Simulation summary

Mo4Al2CN (space group P-3m1) by MS2 (remark: doubtful: it includes the strain energy of another functional's geometry) -> ΔH_f -0.13 eV atom⁻¹
F4GaLi (space group R-3m) by PET-MAD-S 1.6+D3(BJ) (machine-learned potential) (remark: without LO-TO splitting) -> highest Γ-point phonon frequency 593 cm⁻¹
Ba2HfO6Pb (space group P4/mmm) by DFT-PBEsol -> ΔH_f -2.65 eV atom⁻¹
Li3P (space group P6/mmm) by DFT-PBEsol -> cell volume per atom 19.4 Å^3/atom; vs experiment: Li3P (P63/mmc): volume = 14.63 Å³/atom (167 K, diffraction)
CoNiPt (space group Imm2), -2% equibiaxial strain in (001) by DFT-PBE -> electronic DOS in a window of about ±0.2 eV centered on the Fermi energy 0.935 states/eV per atom, mean magnitude of the group velocity on the Fermi surface 3.277 10⁵ m/s, near-E_F spin polarization -61.45 %, maximum site-projected spin moment 1.938 μB, strain energy 12.70 meV atom⁻¹, mean biaxial stress (tension positive) -7.762 GPa
Au2DyNi9 (space group P63/mmc) by DFT-PBE -> ΔH_f -0.13 eV atom⁻¹
O6PbSrTi2 (space group P4/mmm) by PET-OMAD-S (machine-learned potential) -> cell volume per atom 11.9 Å^3/atom
GaO3Y (space group C2/m) by MACE-MPA-0+D3(BJ) (machine-learned potential) (remark: without LO-TO splitting) -> highest Γ-point phonon frequency 685 cm⁻¹